Computed values

DFT-PBEsol run on B1 C2 Ga1 Hg2 (space group #187) (remark: doubtful) finished: ΔE_f = 1.0 eV per atom
GW (G₀W₀@PBE) run on As1 Mg1 Na1 (space group #129) finished: computed band gap = 1.7 eV
DFT (LDA) run on Li2SrNb2O7 (space group I4/mmm), +0.5% uniaxial strain along [001] finished: conduction-band effective mass = 0.39 m0
DFT (LDA) run on Cd1 Mg1 S1 Se1 (space group #156) finished: conduction-band effective mass = 0.15 m0
DFT-PBEsol run on Ge1 Mg1 O3 (space group #155), +1.2% equibiaxial strain in (0001) (remark: doubtful) finished: m_h* (harmonic average over directions) = 2.286 m0
DFT (LDA) run on Bi2 Ge1 Sb2 Te7 (space group #164), +3% [112̄0] uniaxial strain, lateral dimensions fixed finished: ΔE vs. the undeformed cell = 7.400 meV per atom, uniaxial tensile stress (negative in compression) = 2.451 GPa
DFT-PBE run on GeSi5N8 (space group Pm), -1.5% biaxial strain in the (001) plane finished: largest N–ligand distance in the first coordination shell = 1.838 Å, out-of-plane strain normal to (001) = 1.078 %
PET-OMAD-S (machine-learned potential) run on La3 N3 O4 Ti2 (space group #119), P = 8 GPa finished: volume per atom = 13 Å³/atom
optB88-vdW run on Mo1 Ta1 W6 (space group #166) (remark: doubtful: it includes the strain energy of another functional's geometry) finished: ΔE_f = -0.1 eV per atom
HSE06@PBE run on Mg5 O6 Zn1 (space group #157) finished: computed band gap = 4.7 eV
DFT (r2SCAN) run on In1 N6 Sc4 Y1 (space group #8), +2% equibiaxial strain in (100) finished: unit cell dimension a = 14.01 Å, b lattice parameter = 3.327 Å, c-axis lattice parameter = 6.643 Å, density ρ = 5.157 g cm⁻³, average nearest-neighbor distance = 2.239 Å, minimum first-shell coordination distance d_min of N = 2.175 Å
DFT (LDA) run on cubic La₂O₃ (remark: doubtful: it includes the strain energy of another functional's geometry) finished: ΔE_f = -3.6 eV per atom [measured: La2O3 (P-3m1): formation enthalpy -1793 kJ/mol (298 K, combustion calorimetry)]